First-principles data

Within DFT-r2SCAN, intermetallic SmPd2Ga2 in I4/mmm, no. 139 (-1.6% [100] uniaxial strain) is found to have a density of states within about 0.2 eV of the Fermi level of 1.278 states/eV per atom, a spin polarisation near the Fermi level of 57.95 % and a largest spin moment on one atom of 5.336 μB.
Within PET-OMat-S (machine-learned potential), TiGe3C4 in P3m1, no. 156 is found to have a lowest optical phonon at the zone centre (negative if imaginary) of 97.74 cm⁻¹.
Within DFT-PBEsol, MnPtAs in F-43m (spins ferromagnetic) (remark: doubtful) is found to have a formation energy of -0.21 eV/atom.
Within r²SCAN+D3(BJ), a nanosheet of diantimony triselenide is found to have an electron affinity of 4.65 eV.
Within HSE06@PBE, Ga3Al3As4P2 in Cm, no. 8 is found to have a computed smallest direct gap of 2.090 eV.
Within DFT-r2SCAN, H2MnFeO4 in Pmc21, no. 26 is found to have a volume of 8.4 Å³/atom.
hcp lanthanum metal in P63/mmc, no. 194 was studied in DFT-PBE, where its density of states within about 0.2 eV of the Fermi level equals 1.852 states/eV per atom and its mean Fermi velocity equals 3.127 10⁵ m/s.
Within DFT-PBEsol, Hf2SSe3 in C2, no. 5 is found to have a mean distance from the Hf site to its 4 nearest neighbours of 2.473 Å.
niobium monophosphide in I41md, no. 109 (biaxial ε∥ = +1%, (001) plane) was studied in revPBE, where its energy relative to the unstrained cell equals 3.294 meV/atom and its mean in-plane stress, positive in tension equals 3.477 GPa.
K2TaNbO6 (potassium tantalum niobium oxide) in Fm-3m, no. 225 (at 5 GPa) was studied in DFT-r2SCAN, where its volume equals 12.6 Å³/atom.
In2Ga3N5 (indium gallium nitride) in R3m, no. 160 was studied in DFT (LDA), where its volume equals 12.8 Å³/atom.
Suzuki phase MnNa6Cl8 was studied in PBE0, where its net magnetic moment equals 0.33 μB/atom.
Within PET-OMat-S (machine-learned potential), spinel cadmium thiochromite in Fd-3m, no. 227 (biaxial ε∥ = +0.75%, (001) plane) is found to have a volume of 19.7 Å³/atom. In experiments on unstrained CdCr2S4 (Fd-3m), the volume is 19.05 Å³/atom (diffraction).
Ga4Al2P3As3 in P3m1 (+1% uniaxial strain along [11-20], other dimensions held) was studied in DFT-r2SCAN, where its mean distance to the nearest neighbour equals 2.402 Å, its shortest distance from As to its first shell of neighbours equals 2.427 Å and its longest distance from As to its first shell of neighbours equals 2.465 Å.
Within DFT-PBE, Ti7NiSi8 in Cm (at 4 GPa) is found to have a computed band gap of 0.00 eV.
Hf2TiNbN4 (hafnium titanium niobium nitride) in Pmn21, no. 31 (biaxial ε∥ = +2%, (001) plane) was studied in DFT-PBE, where its volume equals 11.3 Å³/atom.